Calculated properties

When hexagonal indium molybdenum telluride (InMo3Te3) (P63/m, #176) is calculated with derived from a Pourbaix diagram (r2SCAN, with tabulated energies of ions and oxides), the worst-case Pourbaix instability ΔG_pbx normalised per molybdenum atom (pH = 0, E = −0.2 to 0.2 V) is 1.73 eV.

We ran derived from a Pourbaix diagram (r2SCAN, with tabulated energies of ions and oxides) on PbMo6Se8 (R-3) and found that its worst-case Pourbaix instability ΔG_pbx normalised per molybdenum atom (pH = 0, E = −0.2 to 0.2 V) is 0.65 eV.